Computed values

## PtTiO4 in Pnma, temperature: 300
Boltzmann equation in r²SCAN results
lattice thermal conductivity (κxx + κyy + κzz)/3 at 300 K (r2SCAN, BTE): 10.16 W/m-K
minimum over directions of the r2SCAN lattice thermal conductivity (LTC) at 300 K: 1.74 W/m-K
lattice thermal conductivity anisotropy κ_max/κ_min at 300 K (r2SCAN): 12.4
mean fractional phonon linewidth ⟨Γ/ω⟩ at T = 300 K from r²SCAN: 4.4 %
ratio of coherence conductivity κc to total lattice thermal conductivity κL at 300 K (BTE with the r2SCAN functional): 5.00 %

## Ge13Se3 in Cmcm, temperature: 300
Boltzmann equation in r²SCAN results
remark: without scattering by electrons
lattice thermal conductivity (κxx + κyy + κzz)/3 at 300 K (r2SCAN, BTE): 5.90 W/m-K

## ZnBeS2 in I-42d, temperature: 300, grain: 20
Boltzmann equation in r²SCAN results
lattice thermal conductivity (κxx + κyy + κzz)/3 at 300 K (r2SCAN, BTE): 21.07 W/m-K
worst-direction phonon thermal conductivity kph at 300 K (Boltzmann transport, r2SCAN): 20.96 W/m-K
ratio of largest to smallest principal lattice thermal conductivity at 300 K from the phonon Boltzmann equation at the r²SCAN level: 1.01
r2SCAN Boltzmann-equation mean phonon linewidth relative to frequency at 300 K: 0.63 %
ratio of coherence conductivity κc to total lattice thermal conductivity κL at 300 K (BTE with the r2SCAN functional): 0.57 %
mean phonon thermal conductivity κph at 300 K and 20 nm grain size calculated with the r2SCAN functional: 3.2 W/m-K

## aluminum arsenate (AlAsO4) in I41md, temperature: 300
Boltzmann equation in r²SCAN results
lattice thermal conductivity (κxx + κyy + κzz)/3 at 300 K (r2SCAN, BTE): 26.85 W/m-K
worst-direction phonon thermal conductivity kph at 300 K (Boltzmann transport, r2SCAN): 25.02 W/m-K
ratio of largest to smallest principal lattice thermal conductivity at 300 K from the phonon Boltzmann equation at the r²SCAN level: 1.22
r2SCAN Boltzmann-equation mean phonon linewidth relative to frequency at 300 K: 0.85 %
ratio of coherence conductivity κc to total lattice thermal conductivity κL at 300 K (BTE with the r2SCAN functional): 1.83 %

## AuAlO2 in R-3m, temperature: 300
Boltzmann equation in r²SCAN results
lattice thermal conductivity (κxx + κyy + κzz)/3 at 300 K (r2SCAN, BTE): 38.87 W/m-K
worst-direction phonon thermal conductivity kph at 300 K (Boltzmann transport, r2SCAN): 35.23 W/m-K
ratio of largest to smallest principal lattice thermal conductivity at 300 K from the phonon Boltzmann equation at the r²SCAN level: 1.15
r2SCAN Boltzmann-equation mean phonon linewidth relative to frequency at 300 K: 0.79 %
ratio of coherence conductivity κc to total lattice thermal conductivity κL at 300 K (BTE with the r2SCAN functional): 0.39 %

## Y4Zr3O12 in P-1, temperature: 300
Boltzmann equation in r²SCAN results
lattice thermal conductivity (κxx + κyy + κzz)/3 at 300 K (r2SCAN, BTE): 6.31 W/m-K
minimum over directions of the r2SCAN lattice thermal conductivity (LTC) at 300 K: 5.30 W/m-K
ratio of largest to smallest principal lattice thermal conductivity at 300 K from the phonon Boltzmann equation at the r²SCAN level: 1.36
r2SCAN Boltzmann-equation mean phonon linewidth relative to frequency at 300 K: 2.10 %
ratio of coherence conductivity κc to total lattice thermal conductivity κL at 300 K (BTE with the r2SCAN functional): 9.24 %

## AlSiCN in P3m1, temperature: 300
Boltzmann equation in r²SCAN results
lattice thermal conductivity (κxx + κyy + κzz)/3 at 300 K (r2SCAN, BTE): 295.18 W/m-K
minimum over directions of the r2SCAN lattice thermal conductivity (LTC) at 300 K: 233.6 W/m-K
ratio of largest to smallest principal lattice thermal conductivity at 300 K from the phonon Boltzmann equation at the r²SCAN level: 1.40
r2SCAN Boltzmann-equation mean phonon linewidth relative to frequency at 300 K: 0.18 %
ratio of coherence conductivity κc to total lattice thermal conductivity κL at 300 K (BTE with the r2SCAN functional): 0.03 %

## CdSb-type zinc monoarsenide, temperature: 300
Boltzmann equation in r²SCAN+rVV10 results
lattice thermal conductivity (κxx + κyy + κzz)/3 at 300 K (r2SCAN, BTE): 3.63 W/m-K
worst-direction phonon thermal conductivity kph at 300 K (Boltzmann transport, r2SCAN): 3.19 W/m-K
ratio of largest to smallest principal lattice thermal conductivity at 300 K from the phonon Boltzmann equation at the r²SCAN level: 1.24
r2SCAN Boltzmann-equation mean phonon linewidth relative to frequency at 300 K: 3.60 %
ratio of coherence conductivity κc to total lattice thermal conductivity κL at 300 K (BTE with the r2SCAN functional): 6.00 %
experiment: thermal conductivity 2 W/(m K) (295 K, total conductivity measured at 2-400 K)

## SrBe4ZrO7 in P63mc, temperature: 300
Boltzmann equation in r²SCAN results
lattice thermal conductivity (κxx + κyy + κzz)/3 at 300 K (r2SCAN, BTE): 7.06 W/m-K
worst-direction phonon thermal conductivity kph at 300 K (Boltzmann transport, r2SCAN): 6.96 W/m-K
ratio of largest to smallest principal lattice thermal conductivity at 300 K from the phonon Boltzmann equation at the r²SCAN level: 1.05
r2SCAN Boltzmann-equation mean phonon linewidth relative to frequency at 300 K: 1.19 %
ratio of coherence conductivity κc to total lattice thermal conductivity κL at 300 K (BTE with the r2SCAN functional): 8.06 %

## LiBTe2 in I-42d, temperature: 300
Boltzmann equation in r²SCAN+rVV10 results
lattice thermal conductivity (κxx + κyy + κzz)/3 at 300 K (r2SCAN, BTE): 6.92 W/m-K
smallest principal value of the lattice thermal conductivity tensor at 300 K from r²SCAN with van der Waals interactions: 6.50 W/m-K
ratio of largest to smallest principal lattice thermal conductivity at 300 K from the phonon Boltzmann equation at the r²SCAN level: 1.18
r2SCAN Boltzmann-equation mean phonon linewidth relative to frequency at 300 K: 1.75 %
ratio of coherence conductivity κc to total lattice thermal conductivity κL at 300 K (BTE with the r2SCAN functional): 1.53 %

## ordered Hf0.5Zr0.5O2 in Cmmm, temperature: 300, grain: 20
Boltzmann equation in r²SCAN results
lattice thermal conductivity (κxx + κyy + κzz)/3 at 300 K (r2SCAN, BTE): 19.63 W/m-K
worst-direction phonon thermal conductivity kph at 300 K (Boltzmann transport, r2SCAN): 14.77 W/m-K
ratio of largest to smallest principal lattice thermal conductivity at 300 K from the phonon Boltzmann equation at the r²SCAN level: 1.86
r2SCAN Boltzmann-equation mean phonon linewidth relative to frequency at 300 K: 1.74 %
ratio of coherence conductivity κc to total lattice thermal conductivity κL at 300 K (BTE with the r2SCAN functional): 1.48 %
mean phonon thermal conductivity κph at 300 K and 20 nm grain size calculated with the r2SCAN functional: 7.6 W/m-K

## BaTlP in Pnma, temperature: 300
Boltzmann equation in r²SCAN results
lattice thermal conductivity (κxx + κyy + κzz)/3 at 300 K (r2SCAN, BTE): 1.73 W/m-K
worst-direction phonon thermal conductivity kph at 300 K (Boltzmann transport, r2SCAN): 1.41 W/m-K
ratio of largest to smallest principal lattice thermal conductivity at 300 K from the phonon Boltzmann equation at the r²SCAN level: 1.54
r2SCAN Boltzmann-equation mean phonon linewidth relative to frequency at 300 K: 2.97 %
ratio of coherence conductivity κc to total lattice thermal conductivity κL at 300 K (BTE with the r2SCAN functional): 7.10 %